carborundum [No. 44] by PBE => V/N 11.4 Å3/atom [observed: SiC (R3m): volume 10.33 Å³/atom (diffraction)]
BaPbSO5 [Cm] by PW91 (remark: doubtful) => reciprocal of the direction-averaged inverse hole effective mass 2.198 mₑ
Ga5N2As3 [Cm], neutral Ga vacancy (next to 4 As), 30-atom cell by r2SCAN (remark: doubtful: the moment doesn't fit the electron count, so bands are partly filled on this k-mesh) => total magnetic moment per cell 0.637 μB, maximum spin magnetic moment on a single atom 0.069 μB
InGaAl2Se6 [P1] by PW91 => theoretical maximum bandgap in the neighbourhood of the Fermi energy 1.338 eV, theoretical HOMO-LUMO gap 1.338 eV
CrLiPBr [No. 156] by PBE => conduction-band effective mass 1.09 mₑ
CsCl-type HgLi [No. 221], neutral interstitial H, 32-atom host supercell, Hg-rich regime by LDA (remark: doubtful: it includes the strain energy of another functional's geometry) => formation enthalpy 0.24 eV
zincblende germanium carbide by GW (G0W0@PBE) => theoretical Eg 2.23 eV
MgTe [Fm-3m], (001) surface, 9.0 Å film by HSEsol => EA 4.38 eV